First-principles data

LDA gives Hg$_{3}$AuO$_{2}$ (Pmma, #51) a near-Fermi-level density of states (DOS, window half-width ≈ 0.4 eV) of 0.341 states/eV per atom.

PBE predicts that the (11-20) face of wurtzite zinc(II) sulfide (P6$_{3}$mc, #186) (3.8 Å slab) has an average nearest-neighbor distance of 2.268 Å, a slab thickness d between the centres of the outermost atoms of 2.168 Å and a smallest interatomic separation of 2.268 Å.

PBE predicts that TiZrBa$_{2}$O$_{6}$ (Fm-3m, #225) has a calculated width of the largest electronic gap close to E$_{F}$ of 2.354 eV and a calculated gap between the highest occupied and lowest unoccupied levels of 2.354 eV. Experimentally, TiZrBa2O6 (alloy, Pm-3m) has a band gap of 3.3 eV (diffuse reflectance).

PET-OMat-S (machine-learned potential) gives Ga substituting for Ge (next to 3 Ag and 6 Y) in YAgGe (P31m) (1 in 9) a substitution energy of 0.7 eV.